[r2SCAN+D3(BJ)] C20H28Br2O4 (space group P2_1/c), under 2 GPa pressure: direction-averaged hole mass mh (harmonic mean) = 3.402 m₀
[GFN1-xTB (tight binding)] ZrS3 (space group P2_1/m), +2.25% shear, axes [001] and [010] (remark: doubtful: it relaxed to a cell whose proportions differ from the given one's by over 8%): direction-averaged hole mass mh (harmonic mean) = 1.380 m₀, strain energy Es = 1.050 meV per atom, shearing stress = 0.781 GPa; vs experiment: unstrained ZrS3 (P21/m): hole mass = 0.49 m_e (along a, nano-ARPES)
[DFT-LDA] SnSi5C6 (space group R3), uniaxial strain ε = -1% along [0001]: direction-averaged hole mass mh (harmonic mean) = 0.634 m₀
[DFT (PBEsol)] PbSn4O9 (space group C2): direction-averaged hole mass mh (harmonic mean) = 1.847 m₀
[GLLB-SC] ordered Hg0.25Zn0.75S (space group P3m1): direction-averaged hole mass mh (harmonic mean) = 0.533 m₀
[LMBJ] Pb2ScNbO6 (space group C2/m): direction-averaged hole mass mh (harmonic mean) = 0.768 m₀
[DFT (PBEsol)] LiBGeS4 (space group I-4): direction-averaged hole mass mh (harmonic mean) = 0.689 m₀, Hill shear modulus = 22.60 GPa, polycrystalline Young's modulus (Hill) = 57.89 GPa, C11 = 73.79 GPa, C12 = 16.83 GPa
[HLE17] 3R-MoSe2, uniaxial strain ε = +2% along [0001]: direction-averaged hole mass mh (harmonic mean) = 1.211 m₀; vs experiment: MoSe2 (phase not stated): hole mass = 0.67 m_e (monolayer, spin-resolved, lighter of two spin-split valence bands)